PBEsol+DMFT run on FeTlB2O6 in R-3, #148 (remark: not the ground state) finished: largest local d moment surviving at long times in the paramagnet = 4.721 μB, maximum equal-time d-shell moment = 4.747 μB
DFT-PBEsol run on Be4IrIn in F-43m (remark: doubtful: the gap is so narrow that the bands may be crossed or inverted) finished: calculated energy band gap = 0.1 eV
DD-r2SCANH+SOC run on PbSrF6 in R-3, #148, strained +6.75% in shear between [1-100] and [11-20] finished: calculated energy band gap = 9.9 eV
N12 run on Ni2RhCo3Al2 in Fmmm, #69 finished: net spin moment = 0.6 μB/atom
DFT-PBEsol run on SnCaBaSb2 in Cmc2_1, #36 finished: lowest optical-branch frequency at the BZ center (negative for an imaginary mode) = 34.78 cm^-1
PET-MAD-S 1.6 (machine-learned potential) run on AuPdSr2N in P4/mmm, #123 finished: compression modulus = 66 GPa
DFT-HSE06 run on L10 NiFe in P4/mmm, -3% uniaxial strain along [100] finished: lowest optical-branch frequency at the BZ center (negative for an imaginary mode) = 217.6 cm^-1
MVS run on Mo3Se3S2Te in P1, #1, in the unit cell of Hf3Se3S2Te finished: calculated direct band gap = 0.577 eV
B3PW91 run on In2Te3 in I4_1md, #109 finished: calculated energy band gap = 2.4 eV; vs lab value: In2Te3 (F-43m): band gap = 1.0 eV (298 K)
DFT-HSE06 run on SiS2 in Pna2_1, #33, +1.5% equibiaxial strain in (001), other strain components zero finished: calculated direct band gap = 4.337 eV, energy difference ΔE with respect to the unstrained lattice = 2.030 meV per atom, ⟨σ_∥⟩ (tension positive) = 0.928 GPa
DFT-PBEsol run on ordered CdGe0.5Si0.5N2 in I-4, #82 finished: compression modulus = 174 GPa
DFT-HSE06 run on CdK2Br2Cl2 in C2/m, #12, under biaxial strain of -0.75% in the (001) plane (remark: without LO-TO splitting) finished: maximum zone-center phonon frequency (no LO-TO splitting) = 230 cm^-1
DFT-PBEsol run on ordered SrSnAs0.5P0.5 in Pm, #6 (remark: doubtful) finished: enthalpy of mixing ΔH_mix from the Cmcm end members SrSnAs and SrSnP = 11.21 meV per atom
DFT-PBEsol run on TiNi2P2 in I4/mmm finished: lowest optical-branch frequency at the BZ center (negative for an imaginary mode) = 147.7 cm^-1
DFT-HSE06 run on Al2ZnV in I-4m2, #119 finished: Θ_D (elastic) = 550.5 K
PET-OMat-S (machine-learned potential) run on Mg2Sr3As4 in C2/m, #12 finished: Θ_D (elastic) = 275.7 K
HSE06+D3(BJ) run on ordered Sn0.8Si0.2S0.8Se1.2 in P3m1, #156 finished: calculated energy band gap = 1.0 eV
DFT-r2SCAN run on NbAs in I4_1md, #109, under biaxial strain of +1.2% in the (100) plane finished: volume per atom = 18 Å3/atom; vs lab value: unstrained NbAs (I41md): volume = 17.39 Å³/atom (diffraction)
PET-OMAD-S (machine-learned potential) run on Ir2CuZn3 in Cmmm finished: E_form = -0.2 eV/atom
DFT-HSE06 run on α-hexacelsian (Al2BaSi2O8) finished: volume per atom = 15 Å3/atom; vs lab value: Al2BaSi2O8 (P21/c): volume = 14.35 Å³/atom (diffraction)
DFT-PBEsol run on ThLiNSe in R-3m, #166, strained +4.5% in shear between [11-20] and [1-100] finished: lowest optical-branch frequency at the BZ center (negative for an imaginary mode) = 81.79 cm^-1
DFT (LDA) run on Zr5Zn in P-62m, +0.75% shear strain between [1-100] and [11-20] finished: calculated energy band gap = 0.0 eV
DFT-r2SCAN run on VMoSi4 in C2/m, on the lattice of TaMoSi4 finished: density of states within about 0.2 eV of the Fermi energy = 0.360 states/eV per atom, ħω_p (directional average) = 3.497 eV, ⟨ρλ⟩ (orientational average) = 17.66 10⁻¹⁶ Ω m²
DFT-PBEsol run on Sb2CrO2S3 in I4/mmm, #139 finished: net spin moment = 0.3 μB/atom